First-principles data

When K2AcClF4 (space group #123) is calculated with PBEsol, at 300 K with vibrations, the volume at 300 K with vibrations by PBEsol is 21.33 Å³ per atom.
When TiMoC2 (space group #194) is calculated with PBEsol, at 300 K with vibrations, the volume at 300 K with vibrations by PBEsol is 9.98 Å³ per atom.
When Ca2RuH6 (space group Fm-3m) is calculated with PBEsol, at 300 K with vibrations, the volume at 300 K with vibrations by PBEsol is 10.42 Å³ per atom.
We ran PBEsol, at 300 K with vibrations on ErGa3 (space group Pm-3m) and found that its volume at 300 K with vibrations by PBEsol is 18.47 Å³ per atom. Experiment gives it a volume of 18.67 Å³/atom (diffraction).
When LiCu2Zn3 (space group #164) is calculated with PBEsol, at 300 K with vibrations, the volume at 300 K with vibrations by PBEsol is 12.67 Å³ per atom.
We ran PBEsol, at 300 K with vibrations on GdCo2RhB2 (space group #65) and found that its volume at 300 K with vibrations by PBEsol is 11.47 Å³ per atom.